crystal; space group; system; functional; result; measured
AsP₂Rb₂; No. 69; neutral As on the P site, 50-atom cell; B1WC; "calculated largest eigenvalue gap in the neighborhood of the Fermi level 1.422 eV; calculated HOMO-LUMO gap 1.422 eV"; -
SrBiO2Cl; P21/m; neutral Cl interstitial, 30-atom cell; HSE06; max. displacement of host atoms 1.916 Å; -
AlAuS₂; No. 84; (101) face, 8.3 Å film; mTASK; electron affinity χ 2.83 eV; -
Hf₂Si₂TaW; No. 31; -; r²SCAN; density of states within about 0.4 eV of the Fermi energy 0.239 states/eV per atom; -
pyrite-type O₂Zn; -; -; r²SCAN; "calculated largest eigenvalue gap in the neighborhood of the Fermi level 2.882 eV; calculated HOMO-LUMO gap 2.882 eV"; O2Zn (Pa-3): band gap 4.5 eV (nanostructure, optical measurement)
As₄In₅Sb; No. 82; -; PBEsol; volume 29.2 A^3/atom; -
ZrTiAs; I4/mmm; -; r²SCAN; density of states within about 0.2 eV of the Fermi energy 0.495 states/eV per atom; -
Ga₃La₂PdZn₄; No. 115; neutral Pd on the Zn site (site 3 of 3), 30-atom cell; r²SCAN; density of states within about 0.4 eV of the Fermi energy 0.419 states/eV per atom; -